DFT results

Os2MnSn (Fm-3m) by r²SCAN → mean atomic volume 15 Å³ per atom
ZrHgGa (Cmmm) by r²SCAN → mean atomic volume 20 Å³ per atom
RbNaIn2Te4 (Pc) by r²SCAN → mean atomic volume 35 Å³ per atom
ZrOsSb (F-43m) by r²SCAN → mean atomic volume 21 Å³ per atom
lithium orthoniobate (I-43m) by HSE → mean atomic volume 9 Å³ per atom; vs experiment: volume = 9.30 Å³/atom (295 K, diffraction)
PbBiVO5 (C2/m) by r²SCAN → mean atomic volume 15 Å³ per atom
wurtzite zinc telluride (P63mc) by r²SCAN → mean atomic volume 29 Å³ per atom; vs experiment: volume = 27.59 Å³/atom (diffraction)
Hg2P2Se6 (P-31c) by r2SCAN+rVV10 → mean atomic volume 25 Å³ per atom; vs experiment: Hg2P2Se6 (C2/c): volume = 25.06 Å³/atom (diffraction)
ZrFe4P2 (P42/mnm) by r2SCAN+rVV10 → mean atomic volume 13 Å³ per atom
CsCu2F7 (Pmc21) by r²SCAN → mean atomic volume 14 Å³ per atom
Tl4TeO5 (P21) by r2SCAN+rVV10 → mean atomic volume 18 Å³ per atom
MnSb2S4 (Pnma) by r2SCAN+rVV10 → mean atomic volume 22 Å³ per atom; vs experiment: volume = 22.45 Å³/atom (diffraction)